Calculations on a (001) slab of tetragonal Mg4ScSe5 (space group I4/mmm) (13.7 Å thick) with SOGGA yield a calculated band-gap energy of 0.00 eV. With HSE06+D3(BJ), we obtain for monoclinic TiMoSe4 (space group C2/m) a calculated band-gap energy of 0.00 eV. With DFT-LDA, we obtain for the (100) surface of TiTa2Nb2 (space group C2/m) (13.4 Å film) a calculated band-gap energy of 0.00 eV. With HSE06 hybrid DFT, we obtain for a (100) film of BaCuSF (about 8 Å thick, with Br for the outermost F) a calculated band-gap energy of 2.71 eV. Calculations on the (110) surface of NiAu3 (space group P4/mmm) (8.2 Å film) with HSE03 yield a calculated band-gap energy of 0.00 eV. With HSE06 hybrid DFT, we obtain for monoclinic Y2LuScS6 (space group C2/m) a calculated band-gap energy of 1.53 eV. Calculations on orthorhombic MgSi2O5 (space group Cmcm) with HSE12s yield a calculated band-gap energy of 6.70 eV. Calculations on a (100) slab of monoclinic Nb4Ru5Co (space group C2/m) (13.3 Å thick) with HSE06 hybrid DFT yield a calculated band-gap energy of 0.00 eV. Calculations on a (010) slab of rhombohedral CsPbAs (space group R3m) (15.3 Å thick) with HSE06 hybrid DFT yield a calculated band-gap energy of 0.83 eV. Calculations on a (11-20) slab of trigonal RbK3Na2As2 (space group P3m1) (13.3 Å thick) with HSE06 hybrid DFT yield a calculated band-gap energy of 0.44 eV. Calculations on the (10-10) surface of Ti6ZnTe2 (space group P-62m) (6.1 Å film) with HSE06 hybrid DFT yield a calculated band-gap energy of 0.00 eV. Calculations on tetragonal Mg3AuZn2 (space group P4/mmm) with HSE06 hybrid DFT yield a calculated band-gap energy of 0.00 eV. Calculations on a (11-20) slab of trigonal RbK5As2 (space group P3m1) (8.7 Å thick) with HSEsol yield a calculated band-gap energy of 0.21 eV. With HSE06 hybrid DFT, we obtain for a freestanding sheet of 1T-CoSe2 (2-layer-thick film) a calculated band-gap energy of 0.00 eV. In the lab, bulk CoSe2 (phase not stated) shows a band gap of 0 eV (a metal, no gap). Calculations on tetragonal CsAuI3 (space group I4/mmm) with DFT (PBEsol) yield a calculated band-gap energy of 0.00 eV. Experiment gives it a band gap of 1.06 eV (powder, optical absorption edge). Calculations on a freestanding sheet of monoclinic TiVSn2S8 (space group P2/m) (2-layer-thick film) with DFT-LDA yield a calculated band-gap energy of 0.00 eV. Calculations on Ti4MnBi2 (space group I4/mcm) with r2SCAN meta-GGA yield a calculated band-gap energy of 0.00 eV. Experimentally, Ti4MnBi2 (I4/mcm) has a band gap of 0 eV (a metal, no gap). With HSE06 hybrid DFT, we obtain for a (11-20) slab of trigonal NaLiBe2P2 (space group P-3m1) (5.5 Å thick) a calculated band-gap energy of 2.01 eV. Calculations on orthorhombic TiGeO4 (space group Cmmm) with DFT (PBEsol) yield a calculated band-gap energy of 1.21 eV. With HSE06 hybrid DFT, we obtain for a (010) slab of monoclinic Ni3Cu (space group C2/m) (7.4 Å thick) a calculated band-gap energy of 0.00 eV. With DFT (PBEsol), we obtain for antifluorite Li2Te a calculated band-gap energy of 2.31 eV. Calculations on Hf3Zr2N4 (space group C2/m) with r2SCAN meta-GGA yield a calculated band-gap energy of 0.00 eV. With HSE06@PBE, we obtain for anatase HfO2 a calculated band-gap energy of 6.28 eV. Measurements on HfO2 (phase not stated) find a band gap of 5.8 eV (approximate). Calculations on monoclinic Pd3Au2AgSn6 (space group C2/m) with HSE06 hybrid DFT yield a calculated band-gap energy of 0.00 eV. Calculations on a (100) slab of tetragonal PbB2Se4 (space group I422) (11.1 Å thick) with DFT (PBEsol) yield a calculated band-gap energy of 1.56 eV. With HSE06 hybrid DFT, we obtain for a (11-20) slab of trigonal Cs2NaMnH6 (space group P-3m1) (9.3 Å thick) a calculated band-gap energy of 1.50 eV. With HSE06 hybrid DFT, we obtain for a (010) slab of monoclinic TaV5C6 (space group C2/m) (8.9 Å thick) a calculated band-gap energy of 0.00 eV. Calculations on a (100) slab of tetragonal GaAl4N5 (space group I-4) (13.9 Å thick) with rev-vdW-DF2 yield a calculated band-gap energy of 0.86 eV. With r2SCAN meta-GGA, we obtain for a (10-10) slab of trigonal Y3Ag2Al (space group P-3m1) (8.7 Å thick) a calculated band-gap energy of 0.00 eV. With r2SCAN meta-GGA, we obtain for the (110) surface of RuCo2Al3 (space group P4/mmm) (6.1 Å film) a calculated band-gap energy of 0.00 eV. With DFT (PBEsol), we obtain for orthorhombic CuAlSSe (space group Ama2) a calculated band-gap energy of 0.27 eV. With GW (G₀W₀@PBEsol), we obtain for a (100) slab of tetragonal BaCaTe4 (space group P4/nbm) (3.4 Å thick) a calculated band-gap energy of 2.83 eV.